formula & space group & case & measured & functional & remark & result \\
\hline
monoclinic KLiZnO2(100) & C2/m, monoclinic & film 9.3 angstroms in thickness & - & PBEsol+U & doubtful: it includes the strain energy of another functional's geometry & γ_surf 0.63 J/m^2 \\
half-Heusler TiPtGe & F-43m, cubic & substitutional sodium on the platinum site (Na_Pt), 1-in-8 replacement & - & PBEsol & - & substitution energy E_sub 6.44 eV \\
orthorhombic LiLa2O3H(010) & Immm, orthorhombic & film 3.7 angstroms in thickness & - & PBEsol & - & E_vac − E_CBM 1.14 eV \\
Mg3PdAl3Sn2 & P-62m & - & - & r2SCAN & - & average DOS within approximately ±0.4 eV of the Fermi level 0.225 states/eV per atom \\
cubic ZrCoNiIn & F-43m, cubic & - & - & SevenNet-l3i5 (machine-learned potential) & - & V/N 15.8 A^3/atom \\
rhombohedral Ta2Mn3Ge & R-3m, rhombohedral & substitutional hafnium on the tantalum site (Hf_Ta), 1-in-8 replacement & - & HSE06 & doubtful & substitution energy E_sub -1.86 eV \\
SrPF & Cmcm & - & - & r2SCAN & - & average DOS within approximately ±0.4 eV of the Fermi level 0.142 states/eV per atom \\
Sn2TeS6 & P-31m & sheet, 4 layers & - & HSE06+D3 & - & calculated VBM–CBM gap 1.58 eV \\
orthorhombic TaW3Nb & Fmm2, orthorhombic & - & - & PBEsol & - & incompressibility 269 GPa \\
rhombohedral InGaAl2O6 & R-3, rhombohedral & - & - & PBEsol & - & calculated widest gap in the density of states around EF 3.118 eV; calculated energy gap between occupied and unoccupied states 3.118 eV \\
rhombohedral Cr2HfVN4 & R3m, rhombohedral & - & - & r2SCAN & - & average DOS within approximately ±0.2 eV of the Fermi level 0.329 states/eV per atom; max. atomic spin moment ms 2.629 Bohr magnetons \\
monoclinic CuCd2InSe4(010) & Cm, monoclinic & film 8.4 angstroms in thickness & bulk CuCd2InSe4 (alloy, F-43m): band gap = 1.05 eV & PBEsol & - & calculated VBM–CBM gap 0.75 eV \\
tetragonal V4N3(100) & I4/mmm, tetragonal & film 4.0 angstroms in thickness & - & HISS & - & calculated VBM–CBM gap 0.00 eV \\
wolframite-type scandium orthotantalate & P2/c, monoclinic & substitutional cerium on the scandium site (Ce_Sc), 1-in-4 replacement & - & HSE06 & - & calculated widest gap in the density of states around EF 3.195 eV; calculated energy gap between occupied and unoccupied states 2.418 eV; total spin moment per cell 1 Bohr magnetons; max. atomic spin moment ms 0.974 Bohr magnetons \\
monoclinic CuAlSeTe & Cc, monoclinic & - & - & PBEsol & - & lowest Γ-point phonon frequency excluding acoustic modes (imaginary reported as negative) 59.67 cm^-1 \\
monoclinic VMoSb4 & Cm, monoclinic & - & - & r2SCAN & - & a-axis lattice constant 10.05 Å; unit cell dimension b 3.624 Å; unit-cell edge length c 8.105 Å \\